Simulation summary

Formula	Symmetry	System	Theory	Calculated band gap [eV]	measured
Ba2AlBiO6	Fm-3m, #225	at the lattice parameters of Ba2ScBiO6	revM06	2.3	-
RbLiSeO4	F-43m, #216	-	DSH	9.2	-
K3TaS2Se2	Fmm2	on the lattice of Rb3TaS2Se2	HSE06	3.2	-
Se	Cmcm	-	rVV10	0.4	Se (phase not stated): band gap 1.86 eV (single crystal, indirect)
K2NiF4-type Sr2TiO4	-	+1.5% [001]/[110] shear strain	DSH	4.7	unstrained Sr2TiO4 (I4/mmm): band gap 3.52 eV (powder, 295 K, diffuse reflectance)
K3SbS3	R3m, #160	-	PBEsol	2.5	-
Ni2HfAs2	P-3m1, #164	-	LDA	0.0	-
Cs2K2Mg4SbAs3	I4mm, #107	-0.75% equibiaxial strain in (001)	DD-r2SCANH	2.1	-
Ba2SrMn2O8	R-3m	-	HISS	4.3	-
SrPbTe2	R-3m	-	HSE06	2.1	-
MoS2	R-3m, #166	-	HISS	0.0	-
chalcopyrite MgSiP2	-	-	HSE06	2.0	band gap 2.03 eV (chalcopyrite)
CrB-type TaB	-	(001)-plane biaxial strain: +1.6%, cell clamped out of plane	HSEsol	0.0	unstrained TaB (Cmcm): band gap 0 eV (a metal, no gap)
Ag2ZnSiS2Se2	Fmm2	-	DD-r2SCANH	1.9	-
BeZn4S5	I-4m2	+1.2% biaxial strain in the (001) plane	r2SCAN+D3(BJ)	3.1	-
NaLiPbGeS4	I-4, #82	-	LDA	2.0	-